formula; symmetry; system; functional; remark; result; experiment
double perovskite Ba₂ScNbO₆; -; -; BEEF-vdW; -; average volume per atom 14.4 Å3/atom; -
NiO; R-3m; -3% uniaxial strain along [1-100]; PBEsol+U; -; calculated bandgap energy 3.47 eV; unstrained NiO (R-3m): band gap 4.0 eV (powder, O K-edge x-ray emission and absorption)
LiZnP; F-43m; -3% biaxial strain in the (111) plane; PBEsol+D3; -; average volume per atom 14.2 Å3/atom; unstrained LiZnP (F-43m): volume 16.08 Å³/atom (diffraction)
VSn; R-3m; on the lattice of SiSn; r²SCAN; without LO-TO splitting; maximum zone-center phonon frequency (no LO-TO splitting) 426 cm^-1; -
GaAl₂As₃; P3m1; -1% isotropic strain within the (101̄0) plane; PBEsol; -; "lowest q = 0 optical phonon frequency ν_opt (minus sign if imaginary) 56.87 cm^-1; directionally averaged lattice thermal conductivity κ_L at 300 K 37.87 W/m·K; in-plane (⊥ c) lattice thermal conductivity at 300 K 40.79 W/m·K; c-axis component of the lattice thermal conductivity tensor at 300 K 32.03 W/m·K; directionally averaged lattice thermal conductivity at 300 K without isotope scattering 38.18 W/m·K"; -
SiGe₉; Cm; -; r2SCAN+rVV10; -; calculated smallest valence-to-conduction band gap at the same k-point 0.796 eV; -
TaRuC; P-62m; -; HSE06; -; DOS near E_F (about ±0.2 eV) 0.424 states/eV per atom; -
Li2BaCaSb2; P-3m1; -; optB88-vdW; -; θ_D from the mean sound velocity 281.7 K; -